- W2MoS5Se, isolated sheet: HSE06@PBE computed largest energy gap near the Fermi level 2.198 eV, computed energy of the lowest unoccupied state relative to the highest occupied state 2.198 eV
- LuTaO4 in Pc, (010) surface, 5.0 Å film: r2SCAN meta-GGA ionisation energy 7.77 eV
- stannic oxide in I4/m, no. 87, (100) facet, 5.4 Å film: DFT (PBE) conduction band minimum below the vacuum level 6.71 eV; vs lab value: SnO2 (P42/mnm): electron affinity 4.45 eV
- wurtzite-derived magnesium germanium nitride, (100) facet, 13.7 Å film: DFT (PBEsol) conduction band minimum below the vacuum level 3.46 eV
- germanium monoselenide, isolated sheet: MS2 computed largest energy gap near the Fermi level 0.958 eV, computed energy of the lowest unoccupied state relative to the highest occupied state 0.958 eV
- Pb5Sb in R32, (10-10) surface, 6.9 Å film: DFT (PBEsol) work function φ 3.67 eV
- ScGa2AlO6 in Cm, no. 8, point defect V_Ga^0 (site 1 of 2), 30-atom cell: DFT (PBEsol) (remark: doubtful) total magnetization of the cell 2.997 μ_B, largest on-site spin moment 0.607 μ_B
- LiGaS2 in Pna21, (110) surface, 10.1 Å film: r2SCAN meta-GGA conduction band minimum below the vacuum level 3.20 eV
- Cu3Al2, (001) slab, about 8 Å thick ({210} on the underlying cubic axes): r2SCAN meta-GGA N(E) within ~0.2 eV of EF 0.319 states/eV per atom
- hexagonal gadolinium(III) chloride, (0001) facet, 4.0 Å film: r2SCAN meta-GGA largest on-site spin moment 6.760 μ_B
- monoclinic indium(II) selenide, isolated sheet, 3 layers: HSE06@PBE conduction band minimum below the vacuum level 3.78 eV; vs lab value: InSe (layered, R3m): electron affinity 4.45 eV (few layers)
- Ta4N5 in I4/m, no. 87: SevenNet-0 (machine-learned potential) mean atomic volume 11.3 A^3/atom